Simulation summary

formula; symmetry; functional; average volume per atom [Å^3/atom]; experiment
HfNbB2; Amm2, no. 38; r2SCAN meta-GGA; 12.1; -
CuHg2AlTe4; I-4, no. 82; r2SCAN+rVV10; 30.6; -
NaNb3O8; Pmmn; HSE06 hybrid DFT; 14.3; volume 14.05 Å³/atom (diffraction)
Cd2OS; I-42d, no. 122; HSE06 hybrid DFT; 20.3; -
Mg2GaAsN4; Pmn2_1, no. 31; HSE06 hybrid DFT; 11.7; -
sodium niobium oxide; Pna2_1, no. 33; r2SCAN meta-GGA; 11.8; NaNbO3 (Pbcm): volume 11.92 Å³/atom (diffraction)
Li3SmCl6; R3, no. 146; r2SCAN+rVV10; 21.6; -
chalcopyrite magnesium germanium phosphide; -; HSE06 hybrid DFT; 22.0; -